Calculated properties

Task: estimate the r2SCAN meta-GGA result for Hf3Nb2O10 (No. 139).
Answer: lattice parameter a 3.552 angstrom, cell parameter along the c axis 24.93 angstrom, density 9.305 g/cm^3, mean nearest-neighbour distance 2.166 angstrom, shortest O–neighbor distance in the first coordination shell 2.159 angstrom and maximum distance from O to its first-shell neighbors 2.515 angstrom

Task: estimate the DFT (PBEsol) result for Y2Sc2InGa2N7 (No. 44) ((010) biaxial strain, ε = +1%).
Answer: electron effective mass 0.35 mₑ

Experimentally, SiC (phase not stated) has a hole mass of 1 m_e (mean value).
Task: estimate the GLLB-SC result for 2H-SiC (No. 186).
Answer: directional harmonic mean hole mass ⟨1/mh*⟩⁻¹ 0.706 mₑ

Q: What does DFT (PBE) give for Hf3VCN3 (No. 38) (shear strain of +4.5% between the [010] and [001] directions)?
A: The electronic density of states near the Fermi level (within about 0.2 eV) is 0.365 states/eV per atom, the spin polarization near the Fermi level is 13.35 %, the largest local spin magnetic moment μ_spin is 0.928 μB, the E_strain is 10.83 meV per atom and the tangential stress is 6.726 GPa.

Q: What does PET-MAD-S 1.6 (machine-learned potential) give for half-Heusler YPdBi (No. 216) (+3% [110] uniaxial strain)?
A: The E_strain is 7.034 meV per atom and the uniaxial stress (+ tensile, − compressive) is 2.988 GPa.

Q: What does DFT (PBEsol) give for a sheet of Sn4S3Se (remark: doubtful)?
A: The ionization potential (IP) is 4.21 eV.

Experiment gives VN (Fm-3m) a density of 6.11 g/cm³ (cubic) and a = 4.124 Å (diffraction).
Task: estimate the DFT (PBE) result for rock-salt VN.
Answer: density 6.168 g/cm^3, mean nearest-neighbour distance 2.060 angstrom, lattice parameter a 4.120 angstrom and mean V-site bond distance (CN = 6) 2.060 angstrom

Experiment gives TaN (hexagonal) a formation enthalpy of -251 kJ/mol (298 K).
Q: What does PET-OMAD-S (machine-learned potential) give for θ-TaN (P-6m2)?
A: The formation enthalpy is -1.36 eV per atom.